DFT results

TaNb2WC4 in R3m, R3m order with 10% unlike pairs | DFT (PBEsol) | density of states within about 0.4 eV of the Fermi level: 0.381 states/eV per atom
TaVO5 in P-1, no. 2 | r2SCAN meta-GGA (remark: doubtful: it includes the strain energy of another functional's geometry) | formation energy: -2.77 eV/atom
YbPt5 in P6/mmm, no. 191, +1.6% uniaxial strain along [0001] | r2SCAN meta-GGA | uniaxial stress, positive in tension: 5.046 GPa
Hg2MgO3 in Cmc21 | SevenNet-l3i5 (machine-learned potential) | volume: 16.2 Å³/atom
Rb2MnF5 in P4/mmm, no. 123, on the lattice of Cs2MnF5 | DFT (PBEsol) (remark: doubtful: the gap is so narrow that the bands may be inverted) | electron effective mass: 4.29 m_e
Nb2Pd3Ag in P4mm, no. 99, on the lattice of Hf2Pd3Ag | r2SCAN meta-GGA | mean distance to the nearest neighbour: 2.794 Å | mean distance from the Nb site to its 10 nearest neighbours: 2.842 Å
Ca3GeO in Imma, no. 74, +2.25% uniaxial strain along [010] | HSE06 hybrid DFT | volume: 21.3 Å³/atom [experimental value: unstrained Ca3GeO (Pm-3m): volume = 21.14 Å³/atom (diffraction)]
ordered GaP0.2As0.8 in Imm2, no. 44, +1.5% biaxial strain in the (001) plane | DFT (PBEsol) | computed smallest direct gap: 0.467 eV [experimental value: GaP0.2As0.8 (alloy, F-43m): band gap = 1.67 eV (polycrystal, 1e+17 carriers per cm³, 300 K, direct, electroreflectance)]
SrMoS4 in I41/amd, +1.5% biaxial strain in the (001) plane | TASK | hole mass (harmonic mean over directions): 2.182 m_e
BaAg2MnS4 in I222, +2.25% shear strain between [001] and [100] | r2SCAN meta-GGA | computed band gap: 0.00 eV
In2AsP in Pmc21 | r2SCAN meta-GGA | energy relative to the Cm order: -2.228 meV/atom
Li2CaMgI6 in R3, no. 146 | DFT (PBEsol) | electron effective mass: 1.16 m_e
ZrO2 in P42/nmc | r2SCAN meta-GGA | volume: 11.3 Å³/atom [experimental value: volume = 11.13 Å³/atom (diffraction)]
MnNiGa in P63/mmc, no. 194 | HISS | density of states within about 0.2 eV of the Fermi level: 0.241 states/eV per atom | spin polarisation near the Fermi level: -15.79 % | largest spin moment on one atom: 4.128 μB
BaZrS4 in C2/c, no. 15 | AM05 (remark: doubtful: it includes the strain energy of another functional's geometry) | formation energy: -1.36 eV/atom
Ca2IrZnC in P4/mmm, no. 123, at 5 GPa | SCAN | density of states within about 0.2 eV of the Fermi level: 0.424 states/eV per atom
TaS2 in R-3m, no. 166, +2% uniaxial strain along [0001] | r²SCAN+rVV10 | computed band gap: 0.00 eV
CsK2OCl in P4/mbm | DFT-LDA | formation energy: -1.79 eV/atom
Tl2HfBr5I in I4mm, no. 107 | TASK | hole mass (harmonic mean over directions): 0.864 m_e
ordered GaTe0.5S0.5 in P-3m1, no. 164, +1.6% uniaxial strain along [1-100] | B1WC | computed band gap: 0.72 eV
CrPd2 in Fmmm, no. 69 | MS1 | density of states within about 0.4 eV of the Fermi level: 0.659 states/eV per atom | largest spin moment on one atom: 2.903 μB
In3PAs2 in P4/mmm, no. 123, on the lattice of In3PSb2 | HSE06 hybrid DFT | computed band gap: 0.00 eV [experimental value: unstrained In3PAs2 (alloy, F-43m): band gap = 0.7 eV (0 K, transmission edge and photoluminescence)]
Ba5SrLa2Zn8 in I4/mmm | DFT (PBEsol) | computed band gap: 0.00 eV
Pt2Mo-type VNi2 in Immm, no. 71, +1.5% shear strain between [010] and [100] | MEAM (force field) (remark: doubtful: it relaxed to a cell whose proportions differ from the given one's by over 8%) | energy relative to the unstrained cell: 1.115 meV/atom | shear stress: 1.958 GPa
NbGeW2Si2 in Amm2, no. 38 | DFT (PBEsol) | formation energy: 0.03 eV/atom
Pt3Al in I4/mcm | DFT (PBEsol) | formation energy: -0.71 eV/atom [experimental value: Pt3Al (P4/mbm): formation enthalpy = -280 kJ/mol (quoted from the de Boer 1988 and Pretorius 1991 compilations)]
Rb3NbO4 in I-42m, no. 121, +4.5% biaxial strain in the (100) plane, other dimensions held | SevenNet-l3i5+D3(BJ) (machine-learned potential) | energy relative to the unstrained cell: 19.36 meV/atom | mean in-plane stress, positive in tension: 2.564 GPa
Pb3ZrTi2O9 in P4/mmm, at 1.5 GPa | DFT (PBEsol) | electron effective mass: 0.71 m_e
Sc2MnCo3 in Cmmm, no. 65 | PET-OMat-S (machine-learned potential) | bulk modulus: 123 GPa
FeTi2Ga2 in P4/mbm, no. 127, +1.5% biaxial strain in the (001) plane | DFT (PBEsol) | strain normal to the (001) plane: -1.518 %
CoCu5 in P2/m, no. 10 | r2SCAN meta-GGA | formation energy: 0.08 eV/atom
MgCd4Zn2Te7 in Imm2, no. 44, -1% uniaxial strain along [100] | PET-MAD-S 1.6 (machine-learned potential) | volume: 32.8 Å³/atom